First-principles data

crystal	symmetry	case	method	result	experiment
BaIn	Cmcm	-	r2SCAN+rVV10	formation energy -0.6 eV per atom	-
Ir<sub>7</sub>Ga	Fm-3m	-	DFT-PBEsol	bulk modulus 349 GPa	-
Ru<sub>2</sub>IrB<sub>2</sub>	P4/mbm	(111) surface plane	DFT-r2SCAN	work function 5.2 eV	-
Y<sub>4</sub>Si<sub>3</sub>	I-43d	-	DFT (LDA)	magnetic moment 0.0 μB per atom	-
Mg<sub>2</sub>MnIr<sub>5</sub>B<sub>2</sub>	P4/mbm	-	DFT-r2SCAN	density 13.96 g/cm³; energy above competing phases -31 meV/atom; cohesive energy 5.99 eV/atom; states at Fermi level 0.28 per eV per atom	-
C14 TiZn<sub>2</sub>	-	-	DFT-r2SCAN	formation energy -0.3 eV per atom	-
SrZnIn<sub>3</sub>	I4mm	(112) surface plane	DFT-r2SCAN	adsorption energy of whole CH4 in r2SCAN -0.17 eV	-
LiAg<sub>7</sub>Ge<sub>4</sub>Se<sub>4</sub>S<sub>8</sub>	P1	-	r2SCANh	magnetic moment 0.0 μB per atom	-
AlC<sub>4</sub>N<sub>2</sub>H<sub>4</sub>Br<sub>3</sub>	C2/c	(20-3) surface plane	r2SCAN+D4	surface energy 0.2 J/m²	-
KLiMgTe<sub>2</sub>	P2/m	-	DFT-HSE06	calculated band gap 3.1 eV	-
hexagonal Sb2Te	P-3m1	-	rev-vdW-DF2	magnetic moment 0.0 μB per atom	-
Hg<sub>3</sub>In	Pm-3m	-	DFT-r2SCAN	volume 26 Å³ per atom	-
WMnP<sub>2</sub>	P6<sub>3</sub>/mmc	(10-14) surface plane	RPBE	adsorption energy of H by RPBE -0.58 eV; adsorption energy of Cl by RPBE -1.24 eV; adsorption energy of H less that of Cl by RPBE 0.66 eV	-
Ca8Ta11SbO38	P2	(11-1) surface	DFT-r2SCAN	surface energy 1.1 J/m²	-
Sr3Nb2O7	Cmcm	neutral O vacancy	DFT-r2SCAN	change of the net moment by a vacancy 0.00 μB	-
ordered Mg<sub>0.75</sub>Cd<sub>0.25</sub>Te	P-43m	-	DD-RSH-CAM with spin-orbit coupling	calculated band gap 3.1 eV	Mg0.75Cd0.25Te (alloy, F-43m): band gap = 2.8 eV (film)